Computed values

C₁₄H₂₈Al₄B₂Br₁₄N₄ (space group P-1) by DFT-HSE06 → calculated minimum direct energy gap 3.64 eV, calculated band-gap energy (incl. SOC) 3.63 eV
Sb₂O₅ (space group Cmcm) by DFT-HSE06 → calculated minimum direct energy gap 2.13 eV, calculated band-gap energy (incl. SOC) 2.07 eV, calculated lowest direct bandgap including spin-orbit interaction 2.14 eV; vs lab value: Sb2O5 (phase not stated): band gap 3.0 eV (anodic passive film on the metal)
Lu₂NiTiO₆ (space group R-3) by DFT-HSE06 → calculated minimum direct energy gap 4.49 eV
BiIn2AlS6 (space group C2/c) by DFT-HSE06 → calculated minimum direct energy gap 2.36 eV, calculated band-gap energy (incl. SOC) 1.86 eV, calculated lowest direct bandgap including spin-orbit interaction 2.06 eV
K2SrV3F12 (space group C2/m) by r2SCAN+U → calculated minimum direct energy gap 0.26 eV
CsLiPtCl₆ (space group P312) by DFT-HSE06 → calculated minimum direct energy gap 3.53 eV, calculated band-gap energy (incl. SOC) 3.41 eV, calculated lowest direct bandgap including spin-orbit interaction 3.41 eV
SrAu(SeO3)2 (space group C2/c) by DFT-HSE06 → calculated minimum direct energy gap 2.37 eV, calculated band-gap energy (incl. SOC) 2.30 eV
CsLiHgSe₂ (space group I-4m2) by DFT-HSE06 → calculated minimum direct energy gap 1.76 eV, calculated band-gap energy (incl. SOC) 1.66 eV, calculated lowest direct bandgap including spin-orbit interaction 1.66 eV
Cs₂LiCrI₆ (space group P-3m1) by DFT-HSE06 → calculated minimum direct energy gap 2.04 eV, calculated band-gap energy (incl. SOC) 1.86 eV
PdSc₃O₆ (space group R-3) by DFT-HSE06 → calculated minimum direct energy gap 2.49 eV
BiGa2Al(BO3)4 (space group C2) by DFT-HSE06 → calculated minimum direct energy gap 5.57 eV, calculated band-gap energy (incl. SOC) 4.37 eV, calculated lowest direct bandgap including spin-orbit interaction 4.43 eV
NaHg2InBr4 (space group P1) by DFT-HSE06 → calculated minimum direct energy gap 2.84 eV, calculated band-gap energy (incl. SOC) 2.85 eV, calculated lowest direct bandgap including spin-orbit interaction 2.85 eV
BaMnSe₂ (space group P2₁/c) by DFT-HSE06 → calculated minimum direct energy gap 3.37 eV
C₁₂H₈Cl₂FeO₄S₈ (space group P-1) by DFT-HSE06 → calculated minimum direct energy gap 0.66 eV
Rb₂SrPu₃O₁₂ (space group P-1) by DFT-HSE06 → calculated minimum direct energy gap 2.81 eV
Pa₂N₃F (space group C2/m) by DFT-HSE06 → calculated minimum direct energy gap 2.98 eV, calculated band-gap energy (incl. SOC) 2.89 eV, calculated lowest direct bandgap including spin-orbit interaction 2.93 eV
C27H28AsI2PPd (space group P1) by DFT-HSE06 → calculated minimum direct energy gap 2.95 eV, calculated band-gap energy (incl. SOC) 2.77 eV, calculated lowest direct bandgap including spin-orbit interaction 2.83 eV
Rb2AgRhF6 (space group Fm-3m) by DFT-HSE06 → calculated minimum direct energy gap 3.85 eV, calculated band-gap energy (incl. SOC) 3.65 eV, calculated lowest direct bandgap including spin-orbit interaction 3.73 eV
RaVSi₂O₇ (space group I4/mmm) by DFT-HSE06 → calculated minimum direct energy gap 4.16 eV, calculated band-gap energy (incl. SOC) 4.15 eV
Cs₂CuPu₃O₁₂ (space group C2/m) by DFT-HSE06 → calculated minimum direct energy gap 0.10 eV
CsAtCl2 (space group R-3m) by r2SCAN+rVV10 → calculated minimum direct energy gap 2.60 eV, calculated band-gap energy (incl. SOC) 1.95 eV, calculated lowest direct bandgap including spin-orbit interaction 2.18 eV
Mg₂SiTe₄ (space group I-42m) by DFT-HSE06 → calculated minimum direct energy gap 2.69 eV, calculated band-gap energy (incl. SOC) 2.16 eV, calculated lowest direct bandgap including spin-orbit interaction 2.64 eV
Ba₃FeGe₅O₁₄ (space group C2) by DFT-HSE06 → calculated minimum direct energy gap 1.89 eV
TlAgB₂Cl₈ (space group R-3) by r2SCAN+rVV10 → calculated minimum direct energy gap 4.73 eV, calculated band-gap energy (incl. SOC) 4.23 eV
Li₆NBr₃ (space group Fm-3m) by DFT-HSE06 → calculated minimum direct energy gap 3.51 eV, calculated band-gap energy (incl. SOC) 3.37 eV
ZrNCl (space group R-3m) by DFT-HSE06 → calculated minimum direct energy gap 3.18 eV, calculated band-gap energy (incl. SOC) 2.73 eV; vs lab value: smallest direct gap 3.4 eV (at an unstated temperature, by optical absorption), band gap 3.0 eV
RbLiPa₂S₅ (space group I4/mcm) by DFT-HSE06 → calculated minimum direct energy gap 0.83 eV
K3TaO4 (space group I-42m) by DFT-HSE06 → calculated minimum direct energy gap 5.03 eV, calculated band-gap energy (incl. SOC) 4.98 eV, calculated lowest direct bandgap including spin-orbit interaction 5.02 eV
Na₂CdSnS₄ (space group I-4) by GW (G₀W₀@r2SCAN) → calculated minimum direct energy gap 3.60 eV, Z factor at the valence band edge 0.76, CBM quasiparticle weight Z 0.81, calculated band-gap energy (incl. SOC) 3.59 eV, calculated lowest direct bandgap including spin-orbit interaction 3.59 eV
CaRe₂O₈ (space group P-3m1) by DFT-HSE06 → calculated minimum direct energy gap 5.52 eV, calculated band-gap energy (incl. SOC) 5.45 eV, calculated lowest direct bandgap including spin-orbit interaction 5.51 eV
ye'elimite (Ca4Al6O12(SO4)) (space group I-43m) by DFT-r2SCAN → calculated minimum direct energy gap 5.50 eV
K₃SbSe₄ (space group R3c) by DFT-HSE06 → calculated minimum direct energy gap 2.39 eV, calculated band-gap energy (incl. SOC) 2.33 eV, calculated lowest direct bandgap including spin-orbit interaction 2.33 eV